According to hybrid DFT (HSE06), UZrN2 in R-3m has a net moment of 0.55 μB/atom.

At the DFT (PBE) level, Ta2Co5BeB2 in P4/mbm shows an energy of formation of -0.44 eV/atom.

At the DFT (r2SCAN) level, LiMgGaH₆ in C2, #5 shows a net moment of 0.00 μB/atom.

At the r2SCAN+rVV10 level, Ba₂Cu₃O₄Br₂ in C2/m, #12 (remark: the magnetic order is undecided) shows a largest atomic moment of 0.57 μB and a magnetisation of 0.05 T.

At the DFT (r2SCAN) level, RbLuO₂ in R3̄m, #166 shows a volume of 16.4 Å³/atom. Experimentally, it has a volume of 15.98 Å³/atom (diffraction).

At the r2SCAN+U level, Ruddlesden-Popper Sr₃Cr₂O₇ shows a calculated least direct gap of 0.52 eV.

According to DFT (r2SCAN), V₂Rh₃Ir₃ in R3̄m, #166 has a net moment of 0.00 μB/atom.

At the DFT (PBE) level, Re₂TcC in P6̄m2, #187 shows a net moment of 0.00 μB/atom.

At the r2SCAN+rVV10 level, EuBr2 in Fm-3m shows a largest atomic moment of 6.93 μB, a magnetisation of 0.84 T and a lead of parallel spins over the best other order of 2 meV per magnetic atom.

According to DFT (PBE), SrHg₃ in P6₃/mmc, #194 has a volume of 28.3 Å³/atom.

According to DFT (r2SCAN), La₄C in P3̄1m, #162 has a volume of 32.5 Å³/atom.

At the hybrid DFT (HSE06) level, Na₂TiO₃ in C2/c, #15 shows a calculated least direct gap of 4.01 eV.

At the PBE0 level, Mn₂TaAs₂F₃ in C2, #5 shows a net moment of 0.00 μB/atom.

At the DFT (r2SCAN) level, YIrPtSi₂ in P4/nmm, #129 shows a bulk modulus of 184 GPa.

According to r2SCAN+rVV10, Cs₃PdAuO₄ in P1, #1 has an energy of formation of -1.03 eV/atom.

According to DFT (r2SCAN), CdSO4 in P6222 has a volume of 14.1 Å³/atom. When CdSO4 (Pmn21) is measured, the volume is 12.12 Å³/atom (diffraction).

At the vdW-DF3-opt2 level, tetragonal LaOCl in P4/nmm shows a net moment of 0.00 μB/atom.

According to r2SCAN+D4, ordered NTe₀.₅S₁.₅ in Pnma, #62 has a density of 3.05 g/cm³ and an energy above competing phases of 503 meV/atom.

At the DFT (r2SCAN) level, GdBi₂O₄F in I4̄m2, #119 shows an energy of formation of -2.31 eV/atom.

According to DFT (r2SCAN), cubic Ti₃Sb has a volume of 17.9 Å³/atom. In experiments on it, the volume is 17.76 Å³/atom (diffraction).

At the r2SCAN+U with independent particles and HSE06's gap, where absorption reaches 1 per μm level, iron(II) oxide in C2/c, #15 (gap: HSE06, wavelength: 589, thickness: 500) shows a photon energy at which absorption reaches 1 per μm of 3.41 eV.

According to hybrid DFT (HSE06), Ag₂HgS₂ in P2₁/c, #14 has a calculated band gap of 1.35 eV.

According to DFT (r2SCAN), K₂Lu₂MnO₅ in R3m, #160 has a calculated least direct gap of 1.39 eV.

At the hybrid DFT (HSE06) level, BaSrZnWO₆ in I4̄, #82 shows an energy of formation of -2.49 eV/atom.

According to DFT (PBE), HoAu₃ in P6₃/mmc, #194 has a density of 15.60 g/cm³, an energy above competing phases of 40 meV/atom and a states at Fermi level of 0.40 per eV per atom.

At the r2SCAN+D4 level, GeAsH4Cl3 in P1 shows a net moment of 0.00 μB/atom.

According to r2SCAN+rVV10, BiPd₂O₄ in I4₁/a, #88 has a calculated band gap of 0.00 eV.

At the DFT (r2SCAN) level, CsAuGa in Cmce, #64 shows an energy of formation of -0.19 eV/atom.

At the DFT (PBE) level, zirconium monoboride in Pbam, #55 shows a density of 6.20 g/cm³, an energy above competing phases of 45 meV/atom, a cohesive energy of 6.94 eV/atom and a states at Fermi level of 0.54 per eV per atom. In experiments on ZrB (NaCl type, Fm-3m), the density is 6.7 g/cm³ (X-ray).

At the DFT (r2SCAN) level, EuHfSbO₆ in P312, #149 shows an energy of formation of -2.74 eV/atom.

At the DFT (r2SCAN) level, MnCuP in P4₂22, #93 shows a density of 5.69 g/cm³, an energy above competing phases of 12 meV/atom and a cohesive energy of 3.87 eV/atom.

At the r2SCAN+rVV10 level, Y(OH)2F in P21/m shows a density of 4.17 g/cm³, an energy above competing phases of -14 meV/atom and a cohesive energy of 5.30 eV/atom.